DFT results

Within DFT-r2SCAN, Ca4Ru6O19 [I23] is found to have a volume of 12.9 Å3/atom.

YbCr<sub>4</sub>Al<sub>8</sub> [I4/mmm] was studied in DFT-r2SCAN, where its volume equals 16.3 Å3/atom.

MgSnN<sub>2</sub> [Pna2<sub>1</sub>] was studied in DFT-r2SCAN, where its volume equals 13.9 Å3/atom.

Within r2SCAN+U, Sr2TaMoO6 [I4/m] is found to have a volume of 13.1 Å3/atom.

AgCu2SnF8 [C2/m] was studied in DFT-r2SCAN, where its volume equals 14.1 Å3/atom.

Cs<sub>5</sub>As<sub>2</sub>Br<sub>12</sub> [R-3m] was studied in r2SCAN+rVV10, where its volume equals 38.6 Å3/atom.

CrVO<sub>3</sub> [R3c] was studied in r2SCAN+U, where its volume equals 9.9 Å3/atom.

Within DFT-r2SCAN, Cu2GeO3 [Imm2] is found to have a volume of 11.8 Å3/atom.

In<sub>4</sub>Sn<sub>3</sub>O<sub>12</sub> [P-1] was studied in DFT-r2SCAN, where its volume equals 12.2 Å3/atom.

MgAlCrO<sub>4</sub> spinel [Imma] was studied in r2SCAN+U, where its volume equals 9.9 Å3/atom.

Within DFT-r2SCAN, SiPN<sub>3</sub> [P2<sub>1</sub>] is found to have a volume of 11.2 Å3/atom.

In the lab, SnP2O7 (Pa-3) shows a volume of 14.04 Å³/atom (diffraction). Within DFT-r2SCAN, SnP2O7 [P-1] is found to have a volume of 13.6 Å3/atom.

Within DFT-r2SCAN, AgSc(SO4)2 [C2/m] is found to have a volume of 13.7 Å3/atom.

Sn(SCN)F [Pnma] was studied in r2SCAN+rVV10, where its volume equals 19.4 Å3/atom.

Within DFT-r2SCAN, Sc<sub>2</sub>S<sub>3</sub> [C2/m] is found to have a volume of 21.3 Å3/atom.

Measurements on NaLaMgWO6 (C2/m) find a volume of 12.05 Å³/atom (diffraction). double perovskite NaLaMgWO<sub>6</sub> [C2/m] was studied in DFT-r2SCAN, where its volume equals 12.0 Å3/atom.